Formula; Space group; Case; experimental value; Method; Volume [Å³ per atom]
triclinic Ag2BaHfSSe3; #1; -; -; DFT (r2SCAN); 27.7
rhombohedral Te6TiZr2; #148; -; -; r²SCAN+rVV10; 29.8
tetragonal CaNPt; #131; -; -; r²SCAN-L; 17.0
rhombohedral AgAl4; #166; under uniaxial strain of +1% in the [11-20] direction; -; DFT (PBEsol); 16.3
tetragonal AgAs2In3S2; #115; external pressure of 4.5 GPa; -; rSCAN; 24.7
Gd2La2ON3; Pm; -; -; DFT (PBEsol); 16.1
orthorhombic B3P2Sb; #44; -; -; OFR2; 13.6
orthorhombic CdTe; #59; -; CdTe (F-43m): volume = 34.01 Å³/atom (diffraction); r²SCAN+D3(BJ); 34.4
Al2NP; Cm; -; -; PET-OMAD-S (machine-learned potential); 14.7
NaSrTlCl6; P312; -; -; MACE-MPA-0 (machine-learned potential); 31.0
cubic LiNiPbSc; #216; -; -; MACE-MPA-0+D3(BJ) (machine-learned potential); 15.6
K2CaZrS4; P2/m; -; -; optB86b-vdW; 24.3